r2SCAN+rVV10 run on KGe3AsP2 (space group Pmc2_1), (010) slab finished: VBM depth below vacuum = 2.17 eV
r2SCAN+rVV10 run on Rb4SnO3 (space group Pbca), (010) surface finished: VBM depth below vacuum = 1.65 eV
r2SCAN+rVV10 run on SrBe3O4 (space group P-62c) finished: net magnetic moment μ = 0.00 μB per atom
r2SCAN+rVV10 run on Sc4ZrO (space group C2/c), (201) slab finished: surface energy = 1.66 J/m²
DFT-r2SCAN run on ZnIn2GeN4 (space group I-42m), (102) slab finished: surface energy = 1.67 J/m²
RPBE run on Ni20Sn3B6 (space group Fm-3m), (100) slab, no spin finished: WF = 4.49 eV
B3LYP run on thortveitite-type indium disilicate finished: E_form = -2.42 eV atom⁻¹
r2SCAN+U+rVV10 run on CuCdVO4 (space group Cmcm) finished: modulus of elasticity in shear = 36 GPa, Young's modulus = 100 GPa
DFT-r2SCAN run on BaZr5O11 (space group P2_1/c), (10-2) slab finished: surface energy = 0.94 J/m²
DFT-r2SCAN run on MnGaAl2 (space group P42/mnm) finished: B0 = 93 GPa
DFT-r2SCAN run on AlHf4N3 (space group P6_3/mmc), Ca in dilute solid solution finished: E_sol(Ca) = -0.29 eV, dissolution energy of calcium at saturation = -0.20 eV, volume change per Ca solute atom = 3.0 Å³
r2SCAN+rVV10 run on Bi4SnTe7 (space group P-3m1), (10-13) surface finished: surface energy = 0.44 J/m²
r2SCAN+rVV10 run on RbGa3 (space group I-4m2), (100) slab finished: surface energy = 0.69 J/m²
DFT-r2SCAN run on Ac2O3 (space group P-3m1) finished: static relative permittivity = 24.1
PET-MAD, on structures that it relaxed and DFT didn't run on Mn5In2Si (space group I4/mmm), (114) surface (remark: on the second side of (114), next to In, Mn and Si) finished: N2 dissociation final-state energy EFS (adjacent fragments, ML potential energies and geometries) = -2.71 eV
DFT-PBEsol run on Ti3Ge2 (space group P4/mbm) finished: mass per unit volume = 6.14 g/cm³, energy relative to the most stable decomposition products = 44 meV per atom, DOS at EF = 0.85 per eV per atom
DFT-r2SCAN run on RaSc2O4 (space group Pnma) finished: atomic volume = 13.9 Å³ per atom
RPBE run on LaIrIn4 (space group Cmcm) finished: nitrogen adsorption energy calculated with the RPBE functional = 0.24 eV
DFT-r2SCAN run on TaSn2 (space group Fddd) finished: crystal elongation from the Wulff construction = 1.05, Wulff shape flatness = 1.066, fraction of the Wulff shape covered by the predominant {hkl} family = 32 %, surface energy weighted by Wulff facet area fractions = 1.19 J/m², E_form (5 nm NP) = 0.223 eV atom⁻¹, Wulff crystal sphericity = 0.93
QSGW with the vertex run on Mg3Cd2Se5 (space group I-4m2) finished: QP energy gap at the vertex-corrected QSGW level = 3.28 eV, minimum direct band gap from QSGW with vertex corrections = 3.28 eV
the study of a defect in DD-RSH-CAM (on r2SCAN+rVV10's structures) run on ordered GeSe0.5S0.5 (space group P2_1/m), interstitial hydrogen atom finished: EA − E_VBM of the defect (DD-RSH-CAM) = 0.82 eV, deepest defect level from the nearest band edge (DD-RSH-CAM) = 0.68 eV, depth of the hydrogen interstitial donor level below the conduction band edge, from DD-RSH-CAM = 0.68 eV
the study of adsorption in HSE06+D4 (starting from r2SCAN's structures) run on NdMgGa (space group P-62m), (11-21) slab finished: HSE06+D4 adsorption energy of chlorine = -2.99 eV
HSEsol run on ZrMoO4 (space group I4_1/amd) finished: theoretical direct band gap = 3.01 eV, mass per unit volume = 6.86 g/cm³, energy relative to the most stable decomposition products = 79 meV per atom
DFT-r2SCAN run on Sc3Ni4Si4 (space group Immm), (121) slab (remark: on (121), next to Ni and Sc) finished: adsorption energy ΔE_ads of H2S dissociated into neighboring fragments, calculated with r2SCAN = -2.29 eV
DFT-r2SCAN run on Ti3SnC4 (space group Pm-3m), (211) slab finished: surface energy = 1.34 J/m²
DFT-r2SCAN run on sodium peroxide (space group P-62m) finished: atomic volume = 12.1 Å³ per atom; vs expt.: volume 12.40 Å³/atom (diffraction)
DFT-r2SCAN run on Ba2BiInO6 (space group Fm-3m), (110) slab finished: surface energy = 1.20 J/m²
HSE06 without dispersion (on r2SCAN+rVV10's structures) run on InSbSe (space group Pm), scheme: MBD-FI, parts: layers finished: HSE06 exfoliation energy without dispersion correction = 0.9 meV Å⁻²
DFT-r2SCAN run on BaRh3Ga2 (space group P6/mmm) finished: mass per unit volume = 8.85 g/cm³, energy relative to the most stable decomposition products = -46 meV per atom, E_coh per atom = 4.67 eV atom⁻¹, DOS at EF = 0.39 per eV per atom
r2SCAN+rVV10 run on Ba2Mg7 (space group R-3m) finished: mass per unit volume = 2.68 g/cm³, energy relative to the most stable decomposition products = 16 meV per atom, E_coh per atom = 1.98 eV atom⁻¹, DOS at EF = 0.68 per eV per atom
DFT-r2SCAN run on Co3Al3Si (space group R-3m) finished: modulus of elasticity in shear = 103 GPa, Young's modulus = 258 GPa
r2SCAN+rVV10 run on Ag2BeGeSe4 (space group I-4), (110) slab finished: surface energy = 0.70 J/m²